First-principles data

- trigonal AcCuSO6 in P312: r²SCAN largest on-site spin moment 0.968 Bohr magnetons
- rhombohedral VMoF6 in R-3, +2.25% uniaxial strain parallel to [11-20]: HSE06 largest on-site spin moment 2.002 Bohr magnetons, E_strained − E_unstrained 0.745 meV per atom, uniaxial stress (tension positive) 0.787 GPa
- cubic LaFeF6 in Fm-3m, -1.6% isotropic strain within the (110) plane: PBEsol+U largest on-site spin moment 4.525 Bohr magnetons
- tetragonal K2CrH5 in P4/mmm: LDA (remark: not the ground state) largest on-site spin moment 2.676 Bohr magnetons
- triclinic Cs3CuF6 in P-1: HSE06 largest on-site spin moment 1.298 Bohr magnetons
- orthorhombic chromium diselenide (CrSe2) in Cmcm: optPBE-vdW largest on-site spin moment 0.808 Bohr magnetons
- rhombohedral Sr3NiO4 in R-3c: LDA+U largest on-site spin moment 1.508 Bohr magnetons
- tetragonal AgMn2InTe4 in I-42m: PBEsol+SOC largest on-site spin moment 4.154 Bohr magnetons, largest absolute orbital contribution to an atom's magnetic moment 0.032 Bohr magnetons
- cubic Ba2ZrMnO6 in Fm-3m: HISS (remark: not the ground state) largest on-site spin moment 2.792 Bohr magnetons
- PtNi3O6 in R3, +3% biaxial strain in the (0001) plane: r2SCAN+rVV10 largest on-site spin moment 1.611 Bohr magnetons, E_strained − E_unstrained 18.71 meV per atom, ⟨σ∥⟩ (tension positive) 10.26 GPa
- trigonal InMnGaF6 in P312, -3% isotropic strain within the (0001) plane: HSE06 largest on-site spin moment 4.450 Bohr magnetons, E_strained − E_unstrained 9.155 meV per atom, ⟨σ∥⟩ (tension positive) -2.855 GPa
- trigonal dicesium plutonium hexachloride (Cs2PuCl6) in P-3m1, +0.8% isotropic strain within the (11-20) plane: HSE06 largest on-site spin moment 4.245 Bohr magnetons
- cubic Sr2RuGaO6 in Fm-3m: WC (remark: not the ground state) largest on-site spin moment 1.378 Bohr magnetons
- rhombohedral FrOsF6 in R-3: SCAN+rVV10 largest on-site spin moment 2.249 Bohr magnetons
- trigonal CaInFeF6 in P3m1: HSE06 largest on-site spin moment 4.235 Bohr magnetons
- triclinic MnPtO4 in P-1: LDA largest on-site spin moment 2.763 Bohr magnetons
- hexagonal Cd2MnS3 in P63mc, +3% isotropic strain within the (11-20) plane: PBE0 (remark: not the ground state) largest on-site spin moment 4.541 Bohr magnetons
- tetragonal LiMn2GaO4 in I-42m: r²SCAN (remark: not the ground state) largest on-site spin moment 4.197 Bohr magnetons
- rhombohedral La2InFeO6 in R-3: SCAN (remark: not the ground state) largest on-site spin moment 4.125 Bohr magnetons
- monoclinic nickel(II) tungstate, +0.75% isotropic strain within the (010) plane: optB88-vdW (remark: not the ground state) largest on-site spin moment 1.564 Bohr magnetons; vs experimental value: NiWO4 (P2/c): ordered moment = 2.25 μB (for Ni, by neutron diffraction, on a single crystal)
- monoclinic VZnBr4 in C2/m, fixed VCdBr4 cell: r2SCAN+D3(BJ) largest on-site spin moment 2.701 Bohr magnetons
- tetragonal Cs2MoOF5 in I4mm, -1.2% isotropic strain within the (001) plane: PBEsol0 largest on-site spin moment 0.524 Bohr magnetons, E_strained − E_unstrained 0.445 meV per atom, ⟨σ∥⟩ (tension positive) -0.289 GPa
- rhombohedral barium hexafluoroiridate(IV) (BaIrF6) in R-3m, biaxially strained by +1.5% in the (11-20) plane, cell otherwise fixed: r²SCAN (remark: doubtful: the cells may be in different spin or electronic states, so their differences needn't come from the stated change) largest on-site spin moment 0.597 Bohr magnetons, E_strained − E_unstrained -12.84 meV per atom, ⟨σ∥⟩ (tension positive) 1.530 GPa
- rhombohedral CsErS2 in R-3m: PBEsol+SOC largest on-site spin moment 2.607 Bohr magnetons, largest absolute orbital contribution to an atom's magnetic moment 4.022 Bohr magnetons
- wolframite-type nickel molybdate in P2/c, +2.4% uniaxial strain parallel to [100]: PBEsol+SOC (remark: not the ground state) largest on-site spin moment 1.520 Bohr magnetons, largest absolute orbital contribution to an atom's magnetic moment 0.160 Bohr magnetons; vs experimental value: unstrained NiMoO4 (C2/m): ordered moment = 1.62 μB (for Ni, 1.5 K, neutron powder diffraction)
- rhombohedral LiFeF6 in R-3: rVV10+U largest on-site spin moment 2.658 Bohr magnetons
- LiMnCl6 in C2/m, on the lattice of LiTcCl6: rVV10 largest on-site spin moment 2.705 Bohr magnetons
- cubic Ba2NiSeO6 in Fm-3m: r²SCAN (remark: not the ground state) largest on-site spin moment 1.697 Bohr magnetons
- CsNaMoCl6 in P312, +2.4% biaxial strain in the (0001) plane, other dimensions held: r2SCAN+rVV10 largest on-site spin moment 1.526 Bohr magnetons
- rhombohedral AgCuF6 in R-3, -1.2% isotropic strain within the (11-20) plane: HSE06 largest on-site spin moment 1.252 Bohr magnetons, E_strained − E_unstrained 1.222 meV per atom, ⟨σ∥⟩ (tension positive) -1.295 GPa
- trigonal SrNi2F6 in P-31m: AK13 largest on-site spin moment 1.764 Bohr magnetons
- trigonal Fe2Ga2S5 in P-3m1: r²SCAN (remark: not the ground state) largest on-site spin moment 3.543 Bohr magnetons